Simulation summary

- wurtzite CdTe (space group P63mc): r²SCAN+D3(BJ) volume 34.6 Å³ per atom [expt.: CdTe (F-43m): volume = 34.01 Å³/atom (diffraction)]
- HfW2TiO8 (space group P2/m): MACE-MPA-0 (machine-learned potential) (remark: doubtful: it relaxed to a cell whose proportions differ from the given one's by over 8%) volume 12.1 Å³ per atom
- Ga2AsCl (space group Pmn21), +2% biaxial strain in the (001) plane: DFT-PBEsol volume 26.5 Å³ per atom
- HfSiO4 (space group C2): SevenNet-0 (machine-learned potential) volume 23.4 Å³ per atom [expt.: HfSiO4 (I41/amd): volume = 10.73 Å³/atom (diffraction)]
- witherite (BaCO3) (space group Pnma): DFT-PBEsol volume 14.9 Å³ per atom [expt.: volume = 15.19 Å³/atom (diffraction)]
- Au3Cu3Sn2 (space group Amm2): PET-OMat-S (machine-learned potential) volume 17.5 Å³ per atom
- gallium phosphide (GaP) (space group P-6m2): PET-MAD-S 1.6 (machine-learned potential) volume 17.4 Å³ per atom [expt.: GaP (F-43m): volume = 20.24 Å³/atom (diffraction)]
- WC-type HfS (space group P-6m2): SevenNet-0 (machine-learned potential) volume 17.2 Å³ per atom
- tantalum niobium carbide (TaNbC2) (space group P-6m2): DFT-PBEsol volume 12.9 Å³ per atom
- Hg2SeTe (space group P3m1): RPBE volume 35.5 Å³ per atom
- calcium strontium ruthenium oxide (CaSrRu2O6) (space group Fm-3m): LAK volume 12.5 Å³ per atom
- tin oxide (SnO2) (space group I4/m), -0.8% uniaxial strain along [001]: rigid-ion Morse (force field) volume 15.0 Å³ per atom [expt.: unstrained SnO2 (P42/mnm): volume = 11.92 Å³/atom (diffraction)]
- GeSiO4 (space group P21), +0.8% biaxial strain in the (001) plane: MACE-MPA-0 (machine-learned potential) volume 16.1 Å³ per atom
- Cu-Pd-Sn compound Cu2PdSn (space group F-43m): DFT-PBE volume 15.3 Å³ per atom
- half-Heusler RuTiSb: DFT (LDA) volume 18.3 Å³ per atom
- Zr4CN3 (space group Pm-3m), +2.4% biaxial strain in the (001) plane: DFT-PBE volume 12.9 Å³ per atom
- Li6SbPTe8 (space group Amm2): DFT-r2SCAN volume 29.5 Å³ per atom
- rhombohedral InSe: PET-OMat-S+D3(BJ) (machine-learned potential) volume 29.3 Å³ per atom
- WReS2Se2 (space group P-6m2): optB88-vdW volume 19.5 Å³ per atom
- niobium iron antimonide (NbFeSb) (space group F-43m): DFT-PBE volume 17.6 Å³ per atom
- cubic K3Bi (space group Fm-3m): DFT-r2SCAN volume 39.3 Å³ per atom [expt.: K3Bi (P63/mmc): volume = 45.17 Å³/atom (diffraction)]
- magnesium aluminum niobium oxide (Mg4AlNbO8) (space group I-4): SevenNet-l3i5 (machine-learned potential) volume 13.0 Å³ per atom
- tantalum germanide (TaGe) (space group F-43m): revTPSS volume 24.3 Å³ per atom
- InRu (space group Pm-3m): DFT-PBE volume 17.1 Å³ per atom